First-principles data

We ran HSEsol on ZrSSe in P3m1 (lattice fixed to that of SnSSe) and found that its calculated minimum direct band gap is 1.931 eV. We ran PBE0 on ordered CoGe0.25Si0.75 in R3 (4.5 GPa) (remark: doubtful: the step to a band edge, which was taken from another method's bands, may not hold here) and found that its calculated minimum direct band gap is 0.873 eV. We ran HSE06@PBE on MgHg3ZnTe5 in Cm (on the lattice of MgCd3ZnTe5) and found that its calculated minimum direct band gap is 0.899 eV. When triiron aluminide in Fm-3m is calculated with GGA-PBE (remark: doubtful), the bulk modulus B0 is 168 GPa. In the lab, it shows a bulk modulus of 144 GPa (single crystal, single-crystal elastic constants). When ScYB2O6 in R-3 ((0001) biaxial strain, ε = +1%) is calculated with LDA, the directional harmonic mean hole mass ⟨1/mh*⟩⁻¹ is 1.556 mₑ, the strain energy is 1.999 meV atom⁻¹ and the mean in-plane stress σ∥ (positive = tensile) is 3.056 GPa. We ran GGA-PBE on the hafnium niobium oxide Hf3NbO8 in Amm2 (remark: doubtful: it includes the strain energy of another functional's geometry) and found that its formation energy is -3.23 eV/atom. When the hafnium platinum silicide Hf4PtSi3 in Pm is calculated with GGA-PBEsol (remark: doubtful: it includes the strain energy of another functional's geometry), the formation energy is -0.89 eV/atom. We ran PET-OMAD-S+D3(BJ) (machine-learned potential) on ordered Hg0.5Zn0.5Se0.5Te0.5 in R3m (+1% [11-20] uniaxial strain) and found that its lowest Γ-point phonon frequency excluding acoustic modes (imaginary reported as negative) is 24.76 cm⁻¹. When lithium hydride in Fm-3m (+1% [111] uniaxial strain) is calculated with PET-MAD-S 1.6+D3(BJ) (machine-learned potential), the strain energy is 0.244 meV atom⁻¹ and the uniaxial stress (+ tensile, − compressive) is 1.051 GPa. When In7GaAs8 in Pm (-1.5% biaxial strain in the (001) plane) is calculated with LDA, the mean atomic volume is 26.3 Å³/atom. When ReHfS2Se2 in P3m1 ((0001) biaxial strain, ε = +3%) is calculated with PBE+D3(BJ), the lattice constant a is 3.534 Å, the unit cell dimension c is 11.98 Å, the crystallographic density Dx is 7.518 g cm⁻³, the ⟨dNN⟩ is 2.537 Å, the shortest bond length from Hf to its first coordination sphere is 2.548 Å and the largest Hf–ligand distance in the first coordination shell is 2.675 Å. We ran r²SCAN on NbCd3 in Pm-3m and found that its C44 is 67.13 GPa, its Poisson's ratio (Hill) is 0.288, its longitudinal sound velocity vl (polycrystalline) is 4.402 km/s, its transverse sound velocity vt of the polycrystalline aggregate is 2.402 km/s and its Debye temperature from elastic constants is 295.8 K. We ran GFN1-xTB (tight binding) on ordered In0.4Ga0.4Al0.2N in C222 and found that its polycrystalline shear modulus in the Voigt-Reuss-Hill approximation is 40.00 GPa, its VRH-averaged elastic modulus E is 104.5 GPa, its frequency of the highest optical mode at Γ in the computed cell is 498.6 cm⁻¹, its configurational energy (Imm2 ordering taken as zero) is -4.762 meV atom⁻¹, its Poisson's ratio (Hill) is 0.306 and its empirical Vickers hardness estimate is 6.041 GPa. When the barium calcium titanium oxide BaCa2Ti3O9 in Cmmm (lattice fixed to that of BaSr2Ti3O9) is calculated with GGA-PBE, the electron effective mass m* is 0.60 mₑ. When a sheet of titanium disulfide is calculated with PET-OMAD-S (machine-learned potential), the mean 2D Young's modulus is 69.50 N/m. We ran SCAN on intermetallic MnFe4 in I4/mmm ((001) biaxial strain, ε = -1%) and found that its mean density of states in a window of roughly ±0.2 eV centred on EF is 0.857 states/eV per atom, its spin polarization P close to the Fermi level is -34.61 % and its largest on-site spin moment is 2.895 μB. We ran HSE06@PBE on Ga3P2As in P3m1 (uniaxial strain ∥ [0001]: +2.25%, transverse dimensions constant) and found that its calculated band-gap energy is 1.92 eV. We ran GGA-PBE on the lanthanum scandium tantalum selenide LaScTa2Se8 in Cm and found that its mean atomic volume is 28.5 Å³/atom. We ran GGA-PBE on CO2 in P6222 (remark: without LO-TO splitting) and found that its maximum zone-center phonon frequency (no LO-TO splitting) is 1204 cm⁻¹. As measured, CO2 (alpha-CO2 (cubic), Pa-3) has a highest zone-centre phonon of 2344 cm⁻¹ (film, 65 K, infrared transmission spectroscopy). We ran rev-vdW-DF2 on Al3B5N8 in C2 ((100) biaxial strain, ε = +1.5%) and found that its mean atomic volume is 8.9 Å³/atom. We ran GGA-PBE on Ag5Pb2O6 in P-31m (-1.5% biaxial strain in the (11-20) plane, other dimensions held) and found that its mean density of states in a window of roughly ±0.4 eV centred on EF is 0.111 states/eV per atom, its strain energy is 5.459 meV atom⁻¹ and its mean in-plane stress σ∥ (positive = tensile) is -3.472 GPa. We ran LDA on the hafnium vanadium oxide Hf3VO8 in Pmm2 (remark: doubtful) and found that its mean density of states in a window of roughly ±0.4 eV centred on EF is 0.190 states/eV per atom and its spin polarization P close to the Fermi level is 96.26 %. When ordered SnS0.25Se0.375Te0.375 in Pmm2 ((010) biaxial strain, ε = +1%) is calculated with GGA-PBE, the calculated band-gap energy is 0.00 eV. When ZrPdSi2 in Pmn21 is calculated with PET-OMat-S (machine-learned potential), the lowest Γ-point phonon frequency excluding acoustic modes (imaginary reported as negative) is 95.67 cm⁻¹. When Mo5S4Se6 in P-3m1 (on the lattice of Sn5S4Se6) is calculated with r²SCAN, the mean density of states in a window of roughly ±0.4 eV centred on EF is 0.624 states/eV per atom, the spin polarization P close to the Fermi level is 95.24 % and the largest on-site spin moment is 2.063 μB. We ran GW (G₀W₀@PBE) on chalcopyrite magnesium silicon phosphide and found that its calculated minimum direct band gap is 1.942 eV. As measured, it has a band gap of 2.03 eV (chalcopyrite, 298 K, pseudodirect, E perpendicular to c, photoconductivity). We ran GGA-PBEsol on the strontium zinc nitride Sr2ZnN2 in I4/mmm ((001) biaxial strain, ε = +2%) and found that its strain energy is 5.762 meV atom⁻¹ and its mean in-plane stress σ∥ (positive = tensile) is 2.611 GPa. When wurtzite cadmium selenide (-0.5% [0001] uniaxial strain) is calculated with HSE06@PBE, the calculated band-gap energy is 1.32 eV. As measured, unstrained CdSe (P63mc) has a band gap of 1.75 eV (298 K). When intermetallic Pd3Au2CuSn2 in Pmm2 is calculated with MACE-MPA-0 (machine-learned potential), the mean atomic volume is 17.1 Å³/atom. When alpha-quartz beryllium fluoride in P3121 (+1.5% (0001) biaxial strain, out-of-plane dimension fixed) is calculated with GW (G₀W₀@PBE), the calculated band-gap energy is 12.89 eV. When the scandium indium nitride Sc2InN3 in C2/m ((001) biaxial strain, ε = +2.4%) is calculated with PET-MAD-S 1.6 (machine-learned potential), the strain energy is 14.63 meV atom⁻¹ and the mean in-plane stress σ∥ (positive = tensile) is 7.822 GPa. When ordered Cd0.5Zn0.5Te in P-3m1 is calculated with rev-vdW-DF2, the lattice constant a is 4.459 Å, the unit cell dimension c is 14.45 Å, the crystallographic density Dx is 5.779 g cm⁻³ and the ⟨dNN⟩ is 2.767 Å.